Computed values

Rb2AgRhF6 (space group Fm-3m) was studied in DFT (PBEsol), where its atomic volume equals 16.1 Å³ per atom.

Within DFT (PBEsol), cubic cesium strontium manganese bromide (Cs₂SrMnBr₆) (space group Fm3̄m) is found to have an atomic volume of 34.8 Å³ per atom.

In experiments on unstrained SnNa2TeO6 (P21/c), the volume is 11.35 Å³/atom (diffraction). rhombohedral SnNa₂TeO₆ (space group R3) (-1% axial strain in the [0001] direction) was studied in r2SCAN meta-GGA, where its atomic volume equals 12.9 Å³ per atom.

Within r2SCAN meta-GGA, monoclinic intermetallic LaYRh₂ (space group Pm) is found to have an atomic volume of 22.3 Å³ per atom.

In the lab, ZnTe (P63mc) shows a volume of 27.59 Å³/atom (diffraction). Within revTPSS, hexagonal zinc telluride (space group P6₃mc) is found to have an atomic volume of 27.7 Å³ per atom.

Within PET-OMAD-S (machine-learned potential), monoclinic Al₃PAsSb (space group Cm) (under an applied pressure of 1.5 GPa) is found to have an atomic volume of 23.3 Å³ per atom.

Within r2SCAN meta-GGA, orthorhombic cesium hafnium selenide (Cs₂HfSe₃) (space group Cmcm) is found to have an atomic volume of 37.6 Å³ per atom.

Within sX-LDA, monoclinic ordered Ba₀.₅Sr₀.₂₅Ca₀.₂₅S (space group P2/m) is found to have an atomic volume of 27.7 Å³ per atom.

rhombohedral ordered KBr₀.₅I₀.₅ (space group R3̄m) was studied in BEEF-vdW, where its atomic volume equals 43.0 Å³ per atom.

trigonal sodium lithium actinium phosphide (NaLi₂AcP₂) (space group P3̄m1) was studied in PET-OMat-S+D3(BJ) (machine-learned potential), where its atomic volume equals 18.7 Å³ per atom.

Within r²SCAN+rVV10, cubic tantalum nickel silicide (TaNiSi) (space group F4̄3m) (-2% isotropic strain within the (001) plane) is found to have an atomic volume of 14.5 Å³ per atom.

Within GAM, Ag4Al (space group Immm) is found to have an atomic volume of 18.0 Å³ per atom.